Calculated properties

compound & space group & case & observed & method & remark & result \\
\hline
magnesium germanium nitride (MgGeN2) & #166 & +3% (0001) biaxial strain, out-of-plane dimension fixed & - & PW91 & - & directionally averaged hole effective mass (harmonic mean) 0.474 m₀; E_strain 26.36 meV/atom; ⟨σ_∥⟩ (tension positive) 13.71 GPa \\
trilithium arsenide (Li3As) & #194 & with the lattice vectors of Li3P & - & DFT (PBEsol) & - & directionally averaged hole effective mass (harmonic mean) 0.534 m₀ \\
rock-salt MgSe & Fm-3m & +3% uniaxial strain along [110], other dimensions held & - & DFT (PBEsol) & - & directionally averaged hole effective mass (harmonic mean) 0.326 m₀; E_strain 6.426 meV/atom; uniaxial stress (+ tensile, − compressive) 3.304 GPa \\
delafossite CuAlO2 & R-3m & - & hole mass = 0.6 m_e (delafossite 3R, single crystal, in the basal plane, 300 K, ARPES) & DFT (PBE) & doubtful & directionally averaged hole effective mass (harmonic mean) 2.115 m₀ \\
Na2O & Fm-3m & - & - & DFT-LDA & doubtful & directionally averaged hole effective mass (harmonic mean) 4.932 m₀ \\
zincblende gallium monophosphide & #216 & - & hole mass = 0.62 m_e (zincblende) & rSCAN & - & directionally averaged hole effective mass (harmonic mean) 0.224 m₀ \\
ordered Cd0.75Zn0.25S & #115 & - & - & DFT (PBEsol) & - & directionally averaged hole effective mass (harmonic mean) 0.292 m₀; Voigt–Reuss–Hill shear modulus 20.25 GPa; polycrystalline Young's modulus (Hill) 55.06 GPa; single-crystal elastic constant C11 98.24 GPa; single-crystal elastic constant C12 38.66 GPa \\
AlB2N2P & #119 & -3.6% [100] uniaxial strain & - & rev-vdW-DF2 & - & directionally averaged hole effective mass (harmonic mean) 0.366 m₀; E_strain 17.31 meV/atom; uniaxial stress (+ tensile, − compressive) -16.70 GPa \\
B3N2P & #119 & - & - & DFT (PBEsol) & doubtful & directionally averaged hole effective mass (harmonic mean) 0.274 m₀ \\
K2Mg2SbP & #74 & - & - & rev-vdW-DF2 & doubtful & directionally averaged hole effective mass (harmonic mean) 0.637 m₀ \\
cassiterite (tin(IV) oxide) & - & - & - & PBE+rVV10L & - & directionally averaged hole effective mass (harmonic mean) 1.412 m₀ \\
BAlP2 & #115 & - & - & DFT (PBE) & - & directionally averaged hole effective mass (harmonic mean) 0.320 m₀ \\
wurtzite cadmium(II) selenide & #186 & - & hole mass = 0.6 m_e (density-of-states) & DFT-LDA & - & directionally averaged hole effective mass (harmonic mean) 0.141 m₀ \\
wurtzite boron nitride & - & under an applied pressure of 5 GPa & - & GFN1-xTB (tight binding) & - & directionally averaged hole effective mass (harmonic mean) 0.974 m₀ \\
NaPCO & #160 & - & - & DFT (PBEsol) & - & directionally averaged hole effective mass (harmonic mean) 1.246 m₀ \\
GaAl2P2Sb & #8 & - & - & DFT (PBEsol) & doubtful & directionally averaged hole effective mass (harmonic mean) 0.386 m₀ \\